Calculations on PbSn [P3m1] with r2SCAN+rVV10 yield a volume of 32.0 Å³ per atom.
As measured, AlCu (C2/m) has a volume of 14.03 Å³/atom (diffraction). Calculations on AlCu [R$\bar{3}$m] with DFT-LDA yield a volume of 12.9 Å³ per atom.
Calculations on FePtNi$_{2}$ [R$\bar{3}$m] (+1% uniaxial strain along [0001]) with EAM (force field) yield a volume of 12.0 Å³ per atom.
Measurements on SiAs2 (Pa-3) find a volume of 18.21 Å³/atom (diffraction). With DFT (PBEsol), we obtain for pyrite-type SiAs$_{2}$ [Pa$\bar{3}$] a volume of 18.3 Å³ per atom.
With DFT-LDA, we obtain for ordered Hg$_{0.5}$Cd$_{0.5}$S$_{0.5}$Te$_{0.5}$ [R3m] (+1.5% biaxial strain in the (10-10) plane) a volume of 29.1 Å³ per atom.
With DFT (PBE), we obtain for Zr$_{18}$Co$_{5}$Sn$_{4}$ [Pm] a volume of 20.7 Å³ per atom.
With r2SCAN meta-GGA, we obtain for SnSrTa2O6 [P4/mmm] a volume of 13.2 Å³ per atom.
Calculations on Na$_{2}$TiWO$_{6}$ [R3] (-1% uniaxial strain along [11-20]) with DFT (PBE) yield a volume of 11.6 Å³ per atom.
With PET-OMat-S (machine-learned potential), we obtain for Pb$_{2}$HgS$_{3}$ [Immm] a volume of 25.3 Å³ per atom.
Calculations on CSi$_{3}$ [P$\bar{4}$m2] with rSCAN yield a volume of 14.7 Å³ per atom.
Calculations on NiAuSn$_{8}$ [C222] with SevenNet-0 (machine-learned potential) yield a volume of 24.8 Å³ per atom.
Calculations on PtCu2Al3 [Fmm2] with r2SCAN meta-GGA yield a volume of 14.0 Å³ per atom.
Calculations on ordered PtNiGe$_{0.5}$Si$_{1.5}$ [Pm] (+2% biaxial strain in the (010) plane) with PET-OMat-S (machine-learned potential) yield a volume of 14.3 Å³ per atom.
With MACE-MPA-0 (machine-learned potential), we obtain for TiCoCu$_{2}$ [P4mm] (+0.5% biaxial strain in the (001) plane) a volume of 12.7 Å³ per atom.
Calculations on NbCoAl2 [P4/mmm] (spins alternating (110) planes) with DFT (PBEsol) yield a volume of 14.1 Å³ per atom.
With SevenNet-l3i5 (machine-learned potential), we obtain for Sc2ZrAs2S2 [Pmmm] (+3% biaxial strain in the (010) plane) a volume of 22.6 Å³ per atom.